Calculated properties

andalusite (Al2SiO5), +1.5% uniaxial strain along [001]; MACE-MPA-0+D3(BJ) (machine-learned potential); volume: 10.9 Å³ per atom; vs observed: unstrained Al2SiO5 (Pnnm): volume = 10.69 Å³/atom (diffraction)
BiScH6 (Fm-3m, #225); PBEsol; bulk modulus: 39 GPa
BaSrHfSnO6 (Pmmm, #47), -0.8% uniaxial strain along [010]; LDA; calculated smallest direct gap: 3.401 eV
cristobalite-type BAsO4 (I-4, #82), -0.75% biaxial strain in the (110) plane; PBEsol; energy relative to the unstrained cell: 0.652 meV/atom; mean in-plane stress, positive in tension: -0.884 GPa